At the r²SCAN level, ScNi2Si (P63/mmc) shows a logarithmic mean energy of the phonons that couple in r2SCAN of 23.4 meV and a product of λ and the phonons' mean square energy in r2SCAN of 203 meV². According to r2SCAN+rVV10, gamma-germanium telluride (Pnma) has a calculated band gap of 0.25 eV. Measurements on GeTe (R3m) find an optical gap of 0.8 eV (crystalline, approximate absorption edge, probably Burstein-shifted above the true gap). At the r²SCAN level, NaGdMnTiO6 (Pc) shows a shear modulus of 105 GPa and a Young's modulus of 266 GPa. At the Boltzmann equation in r2SCAN+rVV10 level, rhombohedral HgIn2Te4 (R3) (temperature: 300) shows a mean lattice thermal conductivity at 300 K by the Boltzmann equation in r2SCAN of 0.83 W/(m K), a lattice thermal conductivity in its worst direction at 300 K by the Boltzmann equation in r2SCAN of 0.81 W/(m K), a ratio of the best direction's lattice thermal conductivity to the worst's at 300 K by the Boltzmann equation in r2SCAN of 1.10, a mean width of the phonons, as a share of their frequency, at 300 K by the Boltzmann equation in r2SCAN of 2.32 % and a share of the lattice thermal conductivity that is tunnelling between modes at 300 K by the Boltzmann equation in r2SCAN of 9.14 %. At the HSE level, rhombohedral Mg13Se7S6 (R-3) shows a calculated band gap of 3.12 eV. According to r²SCAN, wurtzite silver iodide has a net moment of 0.00 μB per atom. According to PBEsol+U+V (U and V by linear response), ferberite (iron tungstate) (P2/c) (element: Fe) has a largest moment of an atom by PBEsol+U+V of 3.43 μB. According to r²SCAN, triclinic Be4Si11H21 (P-1) has an energy above competing phases of 37 meV/atom. According to HSE06+D3, rhombohedral PbBi2Te4 (R-3m) has an energy of formation of -0.29 eV per atom. In experiments on it, the formation enthalpy is -150 kJ/mol. According to r²SCAN, the (100) surface of epsilon-Cu3Sn (Pmmn) has a work function of 4.66 eV. At the r²SCAN level, V5Ga2C3 (R-3m) shows an energy of formation of -0.60 eV per atom. At the r2SCAN+rVV10 level, ScAlRhTa3O6F12 (P-1) shows an energy of formation of -3.21 eV per atom. According to r²SCAN, the (001) surface of CsBaCrN3 (Cmce) (no spin) has a surface energy of 0.30 J/m². At the HSE level, rhombohedral Ba3La(BO3)3 (R-3) (temperature: 300) shows a lattice thermal conductivity in its best direction at 300 K by the Boltzmann equation in HSE06 of 0.89 W/(m K), a mean lattice thermal conductivity with one isotope of each element at 300 K by the Boltzmann equation in HSE06 of 0.78 W/(m K), a share of the heat-carrying phonons' scattering that is by four-phonon collisions at 300 K by the Boltzmann equation in HSE06 of 29.4 %, a free path beyond which half of the heat is carried at 300 K by the Boltzmann equation in HSE06 of 8.5 nm, a lattice thermal conductivity along a at 300 K by the Boltzmann equation in HSE06 of 0.72 W/(m K) and a lattice thermal conductivity along b at 300 K by the Boltzmann equation in HSE06 of 0.72 W/(m K). At the r²SCAN level, triclinic MnSi3P5 (P1) shows a Young's modulus of 235 GPa. According to phonons alone in r2SCAN, at 300 K, hexagonal Hf3AsSe2 (P-62m) has a mean free path of electrons at 300 K in r2SCAN of 5.9 nm. At the r2SCAN+rVV10 level, hexagonal Ba3Ag8 (P-6m2) shows a density of 7.06 g/cm³, an energy above competing phases of 29 meV/atom, a cohesive energy of 3.09 eV/atom and a states at Fermi level of 0.43 per eV per atom. At the rev-vdW-DF2 level, YGeSi (Cmcm) shows a volume of 20.6 Å³ per atom. According to r²SCAN, cubic NaSc3O3N (Pm-3m) has a contrast of the reflectance between polarisations at 633 nm of 0 points, a mean ε2 of the transitions between bands from 800 to 2500 nm of 1.0, a mean absorption of a small sphere in water from 700 to 1350 nm of 37.3 μm² per μm³ and a mean absorption of a small sphere in water from 400 to 700 nm of 14.8 μm² per μm³. At the r²SCAN level, Li6ScGaN4 (I213) shows a net moment of 0.00 μB per atom. According to PBEsol+U, on the structure from r2SCAN+U, of the electrons alone, at long wavelengths, triclinic CrTi2V2O8 (P1) has a refractive index of 3.402 and a birefringence of 0.135. According to r²SCAN, hexagonal BaZn5 (P6/mmm) (spin-orbit: if heavy) has a logarithmic mean energy of the phonons that couple in r2SCAN, with any correction for spin-orbit coupling of 9.9 meV, a London penetration depth without defects in r2SCAN, with any correction for spin-orbit coupling of 47 nm, a coherence length without defects in r2SCAN, with any correction for spin-orbit coupling of 203 nm, a spread of the superconducting gap over the Fermi surface in r2SCAN, with any correction for spin-orbit coupling of 30 %, a product of λ and the phonons' mean square energy in r2SCAN, with any correction for spin-orbit coupling of 93 meV² and a depairing current density without defects of 22 MA/cm². According to G0W0@r2SCAN, tetragonal lithium metaborate has a least direct gap by G0W0 from r2SCAN of 10.92 eV and an excess of the least direct gap over the band gap by G0W0 from r2SCAN of 0.09 eV. Experimentally, LiBO2 (P21/c) has an optical gap of 7.56 eV (vacuum-UV transmission cutoff). At the HSE level, trigonal GaPO3ClF (P3) shows a calculated least direct gap of 6.49 eV. At the r²SCAN level, tetragonal Mg4CdS5 (I-4m2) shows a volume of 23.2 Å³ per atom. According to r²SCAN, the (111) surface of Tl2SnI6 (Fm-3m) has an ionization potential of 6.27 eV. At the r2SCANh level, triclinic LiNbWO6 (P1) shows an electronic permittivity of 3.86, a lowest optical vibration at Γ of 148 cm⁻¹ and a highest vibration at Γ, with the longitudinal shift of 904 cm⁻¹. At the r²SCAN level, TlBiP2Se6 (P21) shows a shear modulus of 9 GPa and a Young's modulus of 22 GPa. According to r2SCAN+U, monoclinic RhVO4 (rhodium vanadate) (P21) (spin polarisation off) has a volume of 9.9 Å³ per atom. At the HSE level, rhombohedral Sr3PtAs2 (R-3c) shows a calculated band gap of 1.86 eV. At the r2SCAN+rVV10 level, LiZr3Co3SnBi2 (P3m1) (temperature: 300) shows a lattice thermal conductivity along c at 300 K by the Boltzmann equation in r2SCAN of 8.32 W/(m K). At the rev-vdW-DF2 level, WN2H (P3m1) shows a density of 8.96 g/cm³, an energy above competing phases of 159 meV/atom and a states at Fermi level of 0.52 per eV per atom.